{"compound": "Li2Fe2CS", "space_group": "P4mm", "system": "neutral O_i, periodic cell with 24 atoms", "method": "PBE+U", "N(E) within ~0.4 eV of EF [states/eV per atom]": 0.272}
{"compound": "CSi3", "space_group": "P3m1", "system": "B_Si (next to 1 C), 1/27 substitution", "method": "DFT-r2SCAN", "N(E) within ~0.4 eV of EF [states/eV per atom]": 0.134}
{"compound": "Pd5Pt3Ge4Si4", "space_group": "Pm", "method": "DFT-r2SCAN", "remark": "doubtful: it includes the strain energy of another functional's geometry", "formation enthalpy [eV per atom]": -0.52}
{"compound": "Ga7PAs5Sb", "space_group": "Cm", "system": "neutral Sb_i, relative to the pure elements, supercell of 42 atoms", "method": "DFT-PBEsol", "ΔEf [eV]": 3.12}
{"compound": "inverse Heusler Mn2CoSi", "space_group": "F-43m", "system": "(110) surface, 4.0 Å film", "method": "DFT-PBE", "N(E) within ~0.2 eV of EF [states/eV per atom]": 0.763, "spin polarisation near the Fermi level [%]": -37.91, "largest atomic spin magnetic moment [μ_B]": 3.648}
{"compound": "InSb-I", "method": "rSCAN", "remark": "doubtful: it includes the strain energy of another functional's geometry", "formation enthalpy [eV per atom]": -0.24, "experiment": "formation enthalpy -31 kJ/mol (298 K, thermochemical tables)"}
{"compound": "Ag2CuSn", "space_group": "P21/m", "system": "(100) surface, 9.8 Å film", "method": "DFT-PBEsol", "surface formation energy [J/m²]": 0.80}
{"compound": "Tc(001) slab", "space_group": "Fm-3m", "system": "slab thickness = 21.3 Å", "method": "DFT-PBE", "N(E) within ~0.2 eV of EF [states/eV per atom]": 1.167}
{"compound": "4H-BaRuO3", "space_group": "P63/mmc", "system": "Sb substituting for Ru, 1 in 8", "method": "DFT-r2SCAN", "N(E) within ~0.4 eV of EF [states/eV per atom]": 0.517}
{"compound": "Pt3SSe5", "space_group": "P3m1", "method": "GFN1-xTB (tight binding)", "N(E) within ~0.4 eV of EF [states/eV per atom]": 0.324}
{"compound": "Mn2HgS3(100) slab", "space_group": "Imm2", "system": "slab thickness = 8.1 Å", "method": "revPBE", "largest atomic spin magnetic moment [μ_B]": 4.580}
{"compound": "RuNiSi4", "space_group": "P4/mmm", "method": "PET-OMat-S (machine-learned potential)", "atomic volume [Å3/atom]": 14.3}
{"compound": "A15 Zr3Au", "space_group": "Pm-3n", "method": "DFT-PBEsol", "atomic volume [Å3/atom]": 20.2, "experiment": "volume 20.64 Å³/atom (diffraction)"}
{"compound": "In2Te5", "space_group": "Cmc2_1", "system": "two-dimensional (2D) nanosheet, layer number N = 1", "method": "PBE+D3(BJ)", "electron affinity [eV]": 3.89}
{"compound": "BiSb3S3Te3", "system": "Sn_Sb (site 2 of 3) in a sheet, 1/6 substitution", "method": "DFT-r2SCAN", "remark": "doubtful: the moment doesn't fit the electron count, so bands are partly filled on this k-mesh", "M_tot per cell [μ_B]": 0.556, "largest atomic spin magnetic moment [μ_B]": 0.100}
{"compound": "TaNbWC3(110) slab", "space_group": "I4mm", "system": "slab thickness = 4.4 Å", "method": "DFT-PBE", "remark": "doubtful: it includes the strain energy of another functional's geometry", "surface formation energy [J/m²]": 1.38}